First-principles data

Within DFT-PBEsol, WCa3O6 in R3, No. 146 is found to have a static k value of 16.2. Experimentally, WCa3O6 (P21/c) has a static permittivity of 15.3 (polycrystal, microwave dielectric measurement).
Within r2SCAN+rVV10, KGe5As5P2 in P2_1/c, No. 14 is found to have a static k value of 11.4.
VTaO5 in Cc, No. 9 was studied in DFT (r2SCAN), where its static k value equals 71.0.
Within r2SCAN+rVV10, Rb2SiAs2 in Ibam, No. 72 is found to have a static k value of 8.9.
Within r2SCAN+rVV10, Cd2BaP2 in P-3m1, No. 164 is found to have a static k value of 19.0.
nordenskiöldine (CaSnB2O6) was studied in r2SCAN+rVV10, where its static k value equals 8.5.
Within DFT (r2SCAN), Ba3Te2O9 in P6_3/mmc, No. 194 is found to have a static k value of 15.9.
NaHfF5 in Pnma was studied in DFT (r2SCAN), where its static k value equals 6.2.
LiAlO2 in I41/amd was studied in DFT (r2SCAN), where its static k value equals 14.4.
Within DFT (r2SCAN), Al2Be2S5 in P1, No. 1 is found to have a static k value of 7.4.
Pb3O4 in Pbam, No. 55 was studied in DFT (r2SCAN), where its static k value equals 22.9. Measurements on Pb3O4 (P42/mbc) find a static permittivity of 17.8 (at 400 MHz).
SnS in P21/m was studied in r2SCAN+rVV10, where its static k value equals 45.0. Experiment gives SnS (orthorhombic, distorted NaCl, Pnma) a static permittivity of 32.
I2O5 in P21/c was studied in r2SCAN+D4, where its static k value equals 30.3.
Within r2SCAN+rVV10, PdAsP in Cc, No. 9 is found to have a static k value of 21.7.
ordered BaZr0.6Ti0.4O3 in R-3m, No. 166 was studied in DFT (r2SCAN), where its static k value equals 105.7.
Hf3O4F4 in Cmmm, No. 65 was studied in hybrid DFT (HSE06), where its static k value equals 12.9.